First-principles data

formula & symmetry & system & functional & volume per atom [Å³/atom] & observed \\
\hline
tetragonal As4Ge2HgMg & I-4 & - & r²SCAN & 25.0 & - \\
monoclinic ClLaO3Se & P21/m & - & HSE & 23.6 & - \\
monoclinic Ba2CdO3 & C2/c & - & MACE-MPA-0 (machine-learned potential) & 20.3 & - \\
Pb6CdSe7 & I4/mmm & +0.5% biaxial strain in the (110) plane & GGA-PBEsol & 27.9 & - \\
cubic Cs2S & Fm-3m & - & MS0 & 45.7 & Cs2S (Pnma): volume 39.93 Å³/atom (diffraction) \\
trigonal Cd2N2Zr & P-3m1 & - & HSE & 14.8 & - \\
monoclinic CoO4P & C2/m & - & r²SCAN+rVV10 & 9.3 & - \\
Ti2ZrN3 & I4/mmm & - & PET-OMAD-S (machine-learned potential) & 10.3 & - \\
triclinic Au2BaSeSiTe3 & P1 & uniaxial strain ∥ [100]: -1.6% & HSE & 32.5 & - \\
LiIrGa2 & Fm-3m & - & SG4 & 13.6 & volume 13.53 Å³/atom (diffraction) \\
hexagonal Au2HgScSi2 & P-6m2 & - & PET-OMAD-S (machine-learned potential) & 17.8 & - \\
tetragonal Co3IrNb4 & I4/mmm & uniaxial strain ∥ [110]: -1.5% & HSE & 14.2 & - \\
rhombohedral Fe2InNi2 & R-3m & - & r²SCAN & 13.0 & - \\
orthorhombic ordered Sc0.75Ga0.25N & Pmmm & (010) plane strained biaxially by +2.4% & r²SCAN & 11.4 & - \\
orthorhombic NbSi4Ti & Amm2 & - & LAK & 14.7 & - \\
hexagonal SnTi2 & P63/mmc & (0001) plane strained biaxially by +1.5% & HSE & 18.4 & unstrained SnTi2 (P63/mmc): volume 17.81 Å³/atom (diffraction) \\
trigonal CaF6InV & P312 & uniaxial strain ∥ [0001]: -2.25% & HSE & 18.2 & - \\
monoclinic BaO8P2Si & C2/m & pressurized to 1.5 GPa & r²SCAN & 12.3 & - \\
tetragonal F4HgSr & P4/mmm & - & BLYP & 15.9 & - \\
rhombohedral ordered In0.5Ga0.5N & R-3m & (10-10) plane strained biaxially by +0.8% & N12 & 10.9 & - \\
trigonal AlW2 & P-3m1 & - & EAM (force field) & 17.1 & - \\
tetragonal NbSnZr & I4/mmm & - & r²SCAN+D3(BJ)-ATM & 21.0 & - \\
monoclinic BrClI2Rb2 & Cm & 1:1 superlattice & GGA-PBEsol & 42.1 & - \\
tetragonal CuPbTi2 & P4/mmm & - & GGA-PBEsol & 16.6 & - \\
Ta4WRu & P4/mmm & - & r²SCAN & 16.8 & - \\
triclinic Hf4Mg3Zr2 & P-1 & pressurized to 1 GPa & PET-MAD-S 1.6 (machine-learned potential) & 22.5 & - \\
γ-TiAl & P4/mmm & - & GGA-PBEsol & 15.8 & - \\
rhombohedral ordered Sr0.5Ca0.5O & R-3m & - & r²SCAN & 15.5 & - \\
cubic HfInIrMg & F-43m & - & r²SCAN & 17.7 & - \\
YNi2Si2 & I4/mmm & +1% biaxial strain in the (110) plane & r²SCAN+SOC & 15.0 & unstrained YNi2Si2 (I4/mmm): volume 14.97 Å³/atom (diffraction) \\
cubic AlLa & Pm-3m & - & r²SCAN+D3(BJ) & 27.1 & - \\
trigonal CaMg2O8P2 & P-3 & - & r²SCAN & 13.4 & - \\